Calculated properties

Co2NiCu3Sn2 (space group Pm) was studied in PBEsol, where its total magnetic moment per atom equals 0.23 μB/atom.
RbFeO6I (space group P312) was studied in revPBE0, where its total magnetic moment per atom equals 0.22 μB/atom.
La2NiFeSi4 (space group Amm2) was studied in N12, where its total magnetic moment per atom equals 0.09 μB/atom.
CrAg3Te4 (space group P-43m) was studied in PBEsol, where its total magnetic moment per atom equals 0.14 μB/atom.
Within HSE06, Ni4Sn (space group R-3m) (in the Cu4Sn lattice) (remark: doubtful: the cell isn't fully relaxed) is found to have a total magnetic moment per atom of 0.74 μB/atom.
Within PBEsol, CrMn2Pd (space group Fm-3m) (remark: doubtful) is found to have a total magnetic moment per atom of 1.18 μB/atom.
UPSe (space group P4/nmm) was studied in PBEsol, where its total magnetic moment per atom equals 0.69 μB/atom. As measured, UPSe (I4/mmm) has a saturation moment per atom of 0.3433 μB (5 K, spontaneous moment from easy-axis magnetisation).
MnB (manganese monoboride) (space group Cmcm) (ε_biax = +3% in the (001) plane, all other strains zero) was studied in LDA, where its total magnetic moment per atom equals 0.82 μB/atom. Measurements on unstrained MnB (Cmcm) find a saturation moment per atom of 0.77 μB (10 K, vibrating-sample magnetometry).